BaThO3 [Imma] by DFT-HSE06 => calculated smallest valence-to-conduction band separation at the same k-point 5.12 eV, crystal density 7.61 g/cm³, energy relative to competing phases 17 meV atom⁻¹; vs experiment: BaThO3 (phase not stated): density 7.66 g/cm³ (given as specific gravity)
orthorhombic AlCrO4 [#63] by r2SCAN+U => net spin moment 0.00 μB/atom
LiYO2 [R-3m] by DFT-r2SCAN => formation enthalpy -3.07 eV/atom
cubic NaLi2P [#225] by DFT-r2SCAN => net spin moment 0.00 μB/atom
rhombohedral Na3BiZnS4 [#160] by r2SCAN+rVV10 => crystal density 4.03 g/cm³, cohesive energy per atom 3.19 eV/atom
monoclinic CsMn2AsPo [#12] by r2SCAN+rVV10 => formation enthalpy -0.68 eV/atom
cubic CaIrAs [#198] by DFT-r2SCAN => calculated electronic band gap 0.00 eV
monoclinic Ru2SeS3 [#4] by r2SCAN+rVV10 => net spin moment 0.00 μB/atom
hexagonal Ta4B2N3 [#187] by DFT-PBE => net spin moment 0.00 μB/atom
tetragonal ScNiIrSi3 [#139] by DFT-r2SCAN => volume 15.0 Å^3/atom
RbAg4As2 [P63/mmc] by DFT-r2SCAN => crystal density 6.78 g/cm³, energy relative to competing phases 74 meV atom⁻¹, cohesive energy per atom 2.70 eV/atom, density of states at the Fermi level 0.25 per eV per atom
orthorhombic Sb2O2(SO4) [#18] by DFT-PBE => volume 17.4 Å^3/atom
rhombohedral BiFeF6 [#148] by DFT-HSE06 => lowering of the HSE06 energy gap when all spins are set parallel 0.36 eV, HSE06 band gap Eg for ferromagnetic ordering 3.83 eV
hexagonal Er3Pd2ZnAl3 [#189] by DFT-PBE => formation enthalpy -0.73 eV/atom
spinel zinc thiochromite by r2SCAN+rVV10 => formation enthalpy -1.08 eV/atom
hexagonal BaVO3 [#194] by DFT-r2SCAN => calculated electronic band gap 0.00 eV
spinel dicobalt silicate by r2SCAN+rVV10 => volume 9.4 Å^3/atom; vs experiment: Co2SiO4 (Pnma): volume 10.51 Å³/atom (55 K, diffraction)
MoSI [F-43m] by r2SCAN+D4 => volume 23.5 Å^3/atom
Cu2AlCrO4 [P-3m1] by r2SCAN+U => crystal density 5.41 g/cm³, energy relative to competing phases 9 meV atom⁻¹
Heusler Ru2TiGa [Fm-3m] by DFT-r2SCAN => calculated electronic band gap 0.00 eV
Cs2PbBrF5 [Cm] by GW (G0W0@HSE06) => calculated electronic band gap 6.21 eV
orthorhombic NbV2Co3Sb3 [#44] by DFT-PBE => calculated electronic band gap 0.00 eV
GdNb2B6 [P63/mmc] by DFT-r2SCAN => crystal density 7.45 g/cm³, cohesive energy per atom 6.70 eV/atom, density of states at the Fermi level 0.18 per eV per atom
triclinic Cs3NiO2(O2)2 [#2] by r2SCAN+U => max. atomic moment 0.79 Bohr magnetons, μ_0M_s 0.00 T, ferromagnetic stabilization energy relative to the lowest competing magnetic order -2.4 meV per magnetic atom
BIBO (BIBO) by DFT-HSE06 => calculated electronic band gap 5.11 eV; vs experiment: band gap 4.55 eV (single crystal)
SnS [Pmn21] by r2SCAN+rVV10 => volume 26.6 Å^3/atom; vs experiment: SnS (Pnma): volume 24.31 Å³/atom (diffraction)
monoclinic MnFe3O8 [#12] by DFT-r2SCAN => crystal density 5.15 g/cm³, energy relative to competing phases 74 meV atom⁻¹, cohesive energy per atom 4.82 eV/atom, density of states at the Fermi level 0.18 per eV per atom
hexagonal Ra2SrMoO6 [#186] by DFT-r2SCAN => formation enthalpy -2.73 eV/atom
rhombohedral CuNi4O8 [#166] by DFT-r2SCAN => volume 10.2 Å^3/atom
tetragonal RbAg2BaTe4 [#107] by DFT-r2SCAN => shear modulus μ 14 GPa, Young's modulus E 36 GPa
triclinic MnV3O5 [#2] by r2SCAN+U => max. atomic moment 3.91 Bohr magnetons, μ_0M_s 0.00 T, modulus of the electron spin polarization P(EF) 0.0 %, ferromagnetic stabilization energy relative to the lowest competing magnetic order -127.1 meV per magnetic atom
rhombohedral manganese selenophosphate [#148] by PBEsol+DMFT at 600 K, paramagnetic => largest DMFT instantaneous on-site magnetic moment (z component) 4.80 Bohr magnetons, max. long-lived local moment mz (DMFT, PM phase) 4.8 Bohr magnetons, paramagnetic bandgap Eg calculated with DMFT 2.1 eV; vs experiment: band gap 2.29 eV (295 K, optical transmission)